First-principles data

[HSE06+D3(BJ)] S2 Si1 (space group No. 14), Zn_{Si}, 1 in 12: calculated maximum gap around the Fermi energy = 3.075 eV, calculated highest occupied to lowest unoccupied eigenvalue gap = 0.493 eV, cell spin magnetic moment = 2 μB, highest spin moment of any atom = 0.325 μB
[DFT (r2SCAN)] Al7 As4 Ga1 P4 (space group No. 1), Ga_{As} (q = 0) (site 1 of 4), 32-atom cell (remark: doubtful: the moment doesn't fit the electron count, so bands are partly filled on this k-mesh): cell spin magnetic moment = 1.164 μB, highest spin moment of any atom = 0.169 μB
[DFT (r2SCAN)] Gd1 O4 Sb1 (space group No. 13): G_VRH = 73.62 GPa, polycrystalline Young's modulus (Hill) = 186.3 GPa, highest spin moment of any atom = 6.916 μB, νH = 0.266, longitudinal sound speed in the polycrystalline material = 5.603 km s⁻¹, transverse wave speed cT in a polycrystalline solid = 3.165 km s⁻¹
[DFT (r2SCAN)] Cr1 O6 Os1 Tl1(11-20) surface (space group No. 149), 7.6 Å film: ionization potential (IP) = 6.36 eV
[DFT (PBEsol)] ordered Mg3In0.75Ga0.25 (space group No. 123), Au_{Mg} (site 4 of 5), 1 in 48: electronic density of states near the Fermi level (within about 0.4 eV) = 0.382 states/eV per atom
[DFT (r2SCAN)] Al1 Cu1 Y1 (space group No. 189), V_{Al} (q = 0), 27-atom cell: mean outward displacement of first-shell atoms from the defect site = 0.026 angstrom, maximum atomic displacement in the host lattice = 0.238 angstrom
[r²SCAN+rVV10] Pd6 Si1 Zn1(100) surface (space group No. 139), 6.1 Å film (remark: doubtful): electronic density of states near the Fermi level (within about 0.2 eV) = 0.733 states/eV per atom
[WC] pyrochlore Sc2Si2O7 (space group Fd-3m): calculated bandgap = 3.83 eV
[PET-OMAD-S (machine-learned potential)] Au2 Ga2 In1 (space group No. 194), Ga_{In} (q = 0), 30-atom cell, from the pure elements: energy of formation = 0.09 eV
[vdW-DF-cx] Ag2 Cu1 O1 (space group No. 12): calculated bandgap = 0.00 eV
[hybrid DFT (HSE06)] TiCo2Ge (space group Fm-3m): net spin moment = 0.50 μB per atom; vs observed: saturation moment per atom 0.485 μB (L2_1 Heusler, 5 K, SQUID magnetometry)
[DFT (r2SCAN)] Al1 B2 Fe2 (space group No. 127), Cd_{Al}, 1 in 6: length of lattice vector a = 5.597 angstrom, lattice parameter c = 2.867 angstrom, ⟨d⟩ from the doped site to its 14 NNs = 2.553 angstrom, per-atom volume change ΔV/V0 = 2.105 %
[DFT (PBEsol)] H5 Ni1 Sr2 (space group No. 107): electronic density of states near the Fermi level (within about 0.2 eV) = 0.239 states/eV per atom, G_VRH = 29.20 GPa, polycrystalline Young's modulus (Hill) = 72.45 GPa, elastic stiffness constant C11 = 76.68 GPa, elastic stiffness constant C12 = 36.41 GPa, elastic stiffness constant C13 = 22.45 GPa
[DFT (r2SCAN)] PdAu4Ag3, (100) film, about 10 Å thick ({110} on the underlying tetragonal axes): calculated bandgap = 0.00 eV
[DFT (r2SCAN)] AgZn4 (space group I4/mmm), (101) surface, 8.2 Å film: work function = 4.38 eV
[hybrid DFT (HSE06)] SrYPt2P2 (space group P-3m1), neutral B interstitial, 24-atom cell, from the pure elements (remark: doubtful: it includes the strain energy of another functional's geometry): energy of formation = 2.02 eV
[PET-MAD-S 1.6 (machine-learned potential)] Ti2CuAl4 (space group R3m), (11-20) surface, 7.0 Å film: surface formation energy = 1.46 J/m2
[DFT (r2SCAN)] Al6 Co1 Ge2 (space group No. 157), V_{Ge} (q = 0), 27-atom cell, from the pure elements (remark: doubtful): energy of formation = 1.43 eV
[DFT (PBEsol)] Ca1 Cu1 Ge3 Pd2 Sr1 (space group No. 1): electronic density of states near the Fermi level (within about 0.4 eV) = 0.557 states/eV per atom, maximum phonon frequency at Γ (simulation cell) = 250.3 cm-1, mixing energy relative to Ca2Pd2CuGe3 and Sr2Pd2CuGe3 in the Amm2 structure = 5.244 meV atom⁻¹
[BLYP+D3] kermesite (Sb2OS2) (space group P-1): hole conductivity effective mass (directional harmonic mean) = 1.027 m₀
[EV93] As2 C2 Nb3 Ti1 (space group No. 156), Ag_{Ti}, 1 in 4: electronic density of states near the Fermi level (within about 0.4 eV) = 0.333 states/eV per atom
[DFT (PBEsol)] La3 O1 Zn1 (space group No. 74), V_{O} (q = 0), 30-atom cell, from the pure elements: energy of formation = 6.75 eV
[DFT (r2SCAN)] Br1 Cs1, (10-10) film, about 13 Å thick: ionization potential (IP) = 4.96 eV
[MS0] Ca1 Cu1 La1 Ni1(010) surface (space group No. 38), 5.9 Å film: electronic density of states near the Fermi level (within about 0.2 eV) = 0.842 states/eV per atom